Computed values

delafossite AgInO2 [R-3m], +2% uniaxial strain along [11-20], other dimensions held by DFT (PBEsol) -> E(ε) − E(0) 2.600 meV atom⁻¹, axial stress under uniaxial loading (tensile positive) 3.256 GPa
LaBiO2I2 [P4mm] by rVV10 -> lowest ω_opt(Γ) (< 0 if imaginary) 34.14 cm-1
K2S [Fm-3m] by DFT (PBEsol) -> lowest ω_opt(Γ) (< 0 if imaginary) 126.9 cm-1, κl,avg (300 K) 3.712 W/m-K, mean phonon thermal conductivity κph at 300 K, excluding phonon-isotope scattering 3.738 W/m-K
NiAs-type NbS by r2SCAN meta-GGA -> average DOS within approximately ±0.2 eV of the Fermi level 0.662 states/eV per atom, avg. Fermi velocity vF 5.525 10⁵ m/s, intraband plasma frequency ωp (isotropic average) 6.322 eV, free-carrier plasma energy in the ab plane 6.445 eV, Drude ħω_p (c-axis component) 6.069 eV, direction-averaged ρλ 7.888 10⁻¹⁶ Ω m²
LaYO2 [R-3m], at 3 GPa by r2SCAN meta-GGA -> dilatation ΔV/V -2.865 %
IrNi2InB [P4/mmm] by PBEsol+DMFT -> maximum long-time d-shell magnetic moment in the paramagnetic phase 0.087 μ_B, max. d-shell μ_inst 0.998 μ_B, mass enhancement m*/m 1.229
Na2SrPbBr6 [R3], on the lattice of Na2SrPbCl6 by DFT (PBEsol) (remark: without LO-TO splitting) -> highest Γ-point phonon frequency 228 cm-1
GeVTe3 [R-3] by r2SCAN meta-GGA (remark: doubtful: it includes the strain energy of another functional's geometry) -> formation energy per atom -0.3 eV atom⁻¹
InGaSSe2 [R3m] by B3PW91 -> theoretical band gap 1.8 eV
In4GaAsSb4 [R3m], at 1.5 GPa by HSE06 hybrid DFT -> average DOS within approximately ±0.2 eV of the Fermi level 0.020 states/eV per atom
Lu2S2Te [P-3m1], on the lattice of La2S2Te by DFT (PBEsol) -> theoretical band gap 1.5 eV
ordered Mg0.75Zn0.25O [P-6m2], at 6 GPa by LAK -> average volume per atom 11 Å3/atom
LaHCl2 [R3m] by PBEsol+D3 (remark: doubtful) -> directionally averaged hole effective mass (harmonic mean) 1.629 m0
ZrNbTa2Ge2 [P4mm] by HSE06 hybrid DFT -> average DOS within approximately ±0.2 eV of the Fermi level 0.311 states/eV per atom
SnS3 [P4/mmm] by vdW-DF3-opt1 (remark: doubtful) -> average DOS within approximately ±0.2 eV of the Fermi level 0.607 states/eV per atom, avg. Fermi velocity vF 7.548 10⁵ m/s
MgSn2 [C2/m] by optB86b-vdW -> average DOS within approximately ±0.2 eV of the Fermi level 0.531 states/eV per atom, avg. Fermi velocity vF 10.36 10⁵ m/s
YPd2Al [P6_3/mmc], at 6 GPa by r2SCAN meta-GGA -> theoretical band gap 0.0 eV
CuGaSeTe [I2_12_12_1], +1.6% biaxial strain in the (100) plane by r2SCAN+rVV10+SOC -> E(ε) − E(0) 3.013 meV atom⁻¹, mean in-plane stress σ∥ (positive = tensile) 1.225 GPa
MgAl2O4 spinel [Fd-3m] by PET-OMAD-S (machine-learned potential) -> κl,avg (300 K) 30.40 W/m-K, mean phonon thermal conductivity κph at 300 K, excluding phonon-isotope scattering 30.80 W/m-K [lab value: thermal conductivity = 14.6 W/(m K) (spinel, 300 K)]
zinc-blende SrO [F-43m] by r2SCAN meta-GGA (remark: without LO-TO splitting) -> highest Γ-point phonon frequency 325 cm-1 [lab value: SrO (Fm-3m): highest zone-centre phonon = 227 cm⁻¹ (infrared dielectric response)]
ordered Si0.5Sn0.5 [P-6m2], at 1.5 GPa by DFT (PBEsol) (remark: doubtful: the gap is so narrow that the bands may be crossed or inverted) -> theoretical minimum direct band gap 0.157 eV
Nb [Pm-3n] by MS-B86bl -> average volume per atom 18 Å3/atom [lab value: Nb (Im-3m): volume = 18.07 Å³/atom (diffraction)]
HgPbF6 [R-3] by MACE-MPA-0+D3(BJ) (machine-learned potential) -> average volume per atom 17 Å3/atom
BeMgCd2Te4 [Cm] by r2SCAN meta-GGA -> static εr 10
Ti6AlGaC2 [Fm-3m] by r2SCAN meta-GGA -> longitudinal wave speed cL in a polycrystal 8.042 km s⁻¹, shear sound speed (polycrystalline) 4.751 km s⁻¹, Debye temperature from elastic constants 644.0 K
Zr4PdAu [I422] by r2SCAN meta-GGA -> lowest ω_opt(Γ) (< 0 if imaginary) 97.40 cm-1
cubic SrGeO3 by GAM -> formation energy per atom -1.9 eV atom⁻¹
RbLi2As [Fm-3m] by vdW-DF3-opt1 -> directionally averaged hole effective mass (harmonic mean) 0.253 m0
ScAlWO6 [P312] by PET-OMAD-S+D3(BJ) (machine-learned potential) -> modulus of rigidity (Hill average) 90.39 GPa, Hill Young's modulus EH 233.0 GPa, single-crystal elastic constant C11 353.9 GPa, single-crystal elastic constant C12 151.3 GPa, single-crystal elastic constant C13 119.7 GPa, single-crystal elastic constant C33 223.4 GPa
LaPtSn [P-6m2] by MS-PBEl -> average volume per atom 25 Å3/atom [lab value: LaPtSn (Pnma): volume = 23.63 Å³/atom (diffraction)]
α-PbO2-type SnO2 [Pbcn] by r2SCAN+D3(BJ)-ATM -> theoretical band gap 2.1 eV [lab value: SnO2 (Pbcn): band gap = 3.74 eV (film, optical transmission)]
CaP [P-6m2] by PET-MAD-S 1.6 (machine-learned potential) -> average volume per atom 24 Å3/atom